In experiments on TiSO5 (Pnma), a = 10.953, b = 5.152, c = 6.426 Å (298 K, diffraction, on the paper's own axes). In experiments on unstrained TiSO5 (orthorhombic, Pmn21), the density is 2.96 g/cm³. According to GGA-PBEsol, TiSO5 [Pnma] (+2% uniaxial strain along [010]) has a lattice constant a of 11.07 Å, a lattice constant b of 5.360 Å, a lattice constant c of 6.548 Å, a density of 2.735 g/cm³, a mean distance to the nearest neighbour of 1.563 Å and a shortest distance from O to its first shell of neighbours of 1.463 Å.